- hexagonal CdLuGe (space group P6$_3$mc, No. 186): WC (remark: doubtful: it includes the strain energy of another functional's geometry) enthalpy of formation -0.40 eV per atom
- hexagonal PdAg$_2$Au (space group P$\bar{6}$m2, No. 187): AM05 (remark: doubtful: it includes the strain energy of another functional's geometry) enthalpy of formation -0.04 eV per atom
- wurtzite aluminum arsenide: PBEsol enthalpy of formation -0.43 eV per atom; vs expt.: AlAs (F-43m): formation enthalpy = -29 kcal/mol
- InZr$_2$N MAX phase: PET-MAD-S 1.6 (machine-learned potential) enthalpy of formation -1.24 eV per atom
- B2 IrY: LDA enthalpy of formation -0.78 eV per atom; vs expt.: formation enthalpy = -132 kJ/mol (powder, direct synthesis calorimetry at 1473 K)
- rhombohedral Nb$_3$Ta$_2$ (space group R$\bar{3}$m, No. 166): PBE+rVV10L enthalpy of formation -0.01 eV per atom
- α-NaFeO2-type potassium bismuth sulfide: PET-OMAD-S (machine-learned potential) enthalpy of formation -0.84 eV per atom
- trigonal PdAuInGe (space group P3m1, No. 156): PBEsol enthalpy of formation -0.26 eV per atom
- Cs2SnBr4Cl2 (space group I4/mmm): LDA (remark: doubtful: it includes the strain energy of another functional's geometry) enthalpy of formation -1.61 eV per atom
- cubic ZnIr$_2$Zr (space group Fm$\bar{3}$m, No. 225): LDA enthalpy of formation -0.64 eV per atom
- tetragonal RuLaSi (space group P4/nmm, No. 129): r²SCAN enthalpy of formation -0.85 eV per atom
- hexagonal WTa$_2$CN$_2$ (space group P$\bar{6}$m2, No. 187): r²SCAN enthalpy of formation -0.75 eV per atom